Q: What does MACE-MPA-0 (machine-learned potential) give for ScAlB2N4 (P1) (P1 order with 56% unlike pairs) (remark: doubtful: the cells may differ in a second way, such as a distortion that only some of them made, so their differences needn't come from the stated change)?
A: The E$_{f}$ is -1.31 eV/atom.

Task: estimate the revTPSS result for orthorhombic PtSi (Pnma).
Answer: E$_{f}$ -0.70 eV/atom
Experimentally, it has a formation enthalpy of -120 kJ/mol, or -0.62 eV/atom (298.15 K).

Q: What does PBE+D3 give for GaAlSb$_{2}$ (R3m)?
A: The V/N is 29.8 Å³ per atom.

Task: estimate the MACE-MPA-0 (machine-learned potential) result for Lu4CoSn8 (Pmm2) (-0.5% biaxial strain in the (001) plane).
Answer: V/N 24.1 Å³ per atom

Q: What does non-SCC DFTB (tight binding) give for C2Si3 (Cm) (-1.2% uniaxial strain along [100])?
A: The V/N is 13.8 Å³ per atom.

Q: What does GGA-PBEsol give for CrMo$_{7}$N$_{8}$ (P3m1)?
A: The density of electronic states g(E) within roughly 0.4 eV on either side of the Fermi level is 0.443 states/eV per atom.

Q: What does HSE give for SnGe$_{4}$Si (Imm2) (under biaxial strain of +1% in the (001) plane)?
A: The calculated energy band gap is 0.39 eV.

Task: estimate the rSCAN result for IrNiGe (P6$_{3}$/mmc).
Answer: density of electronic states g(E) within roughly 0.2 eV on either side of the Fermi level 0.498 states/eV per atom

Task: estimate the r²SCAN+rVV10 result for Ni$_{4}$SiGe$_{3}$ (Pm) (sheared by +2.4% between the [001] and [010] axes).
Answer: calculated energy band gap 0.00 eV

Q: What does LDA give for TiMoN2 (P4/mmm)?
A: The density of electronic states g(E) within roughly 0.2 eV on either side of the Fermi level is 0.595 states/eV per atom and the mean Fermi velocity ⟨v$_{F}$⟩ is 5.308 10⁵ m/s.

Task: estimate the rev-vdW-DF2 result for NbWSe4 (P-3m1) (-2.4% biaxial strain in the (0001) plane).
Answer: V/N 20.5 Å³ per atom

Task: estimate the GGA-PBE result for Pb$_{2}$ZrRuO$_{6}$ (Pmm2).
Answer: E$_{f}$ -1.72 eV/atom

Q: What does GGA-PBE give for Mn$_{21}$B$_{6}$Sn$_{2}$ (Fm$\bar{3}$m)?
A: The lattice parameter a is 10.70 angstrom.

Q: What does GGA-PBEsol give for YAgOS (P3m1) (remark: doubtful)?
A: The effective mass of electrons is 0.82 m0.

Task: estimate the PBE0@PBE result for Sn$_{3}$S$_{5}$Se (P3m1).
Answer: calculated direct band gap 2.627 eV

Task: estimate the PBE+D3(BJ) result for HfPtS$_{4}$ (P2/m) (under biaxial strain of +0.8% in the (100) plane) (remark: without LO-TO splitting).
Answer: top zone-centre optical mode 344 cm-1

Task: estimate the GFN1-xTB (tight binding) result for zinc-blende GeC (F-43m) (+1.2% uniaxial strain along [111]).
Answer: lowest zone-centre optic mode frequency (negative when imaginary) 582.5 cm-1

Task: estimate the revPBE result for an atomically thin sheet of WSSe (in-plane uniaxial ε = +3%, ⊥ shortest lattice translation).
Answer: E$_{vac}$ − E$_{CBM}$ 3.90 eV

Task: estimate the GGA-PBEsol result for Ga5P2As3 (Imm2) (+1% uniaxial strain along [010]).
Answer: lattice parameter a 3.941 angstrom, b-axis length 19.89 angstrom, c-axis length 5.539 angstrom, mass per unit volume 4.861 g/cm3, avg. NN distance r$_{NN}$ 2.389 angstrom and distance from gallium to the closest atom in its first coordination shell 2.364 angstrom

Q: What does GGA-PBE give for InGaN$_{2}$ (Cm)?
A: The effective mass of electrons is 0.05 m0.

Task: estimate the LDA result for K$_{3}$Cl$_{2}$I (P$\bar{6}$m2) (pressure: 2 GPa).
Answer: V/N 29.4 Å³ per atom

Q: What does PBE+D3(BJ) give for SnPtS$_{4}$ (P2/m)?
A: The calculated energy band gap is 0.70 eV.

Task: estimate the GGA-PBE result for Ta$_{3}$TiC$_{4}$ (C2/m).
Answer: density of electronic states g(E) within roughly 0.2 eV on either side of the Fermi level 0.308 states/eV per atom

Q: What does GGA-PBE give for Sc$_{2}$ZrHfO$_{7}$ (Cmc2$_{1}$)?
A: The effective mass of electrons is 2.47 m0.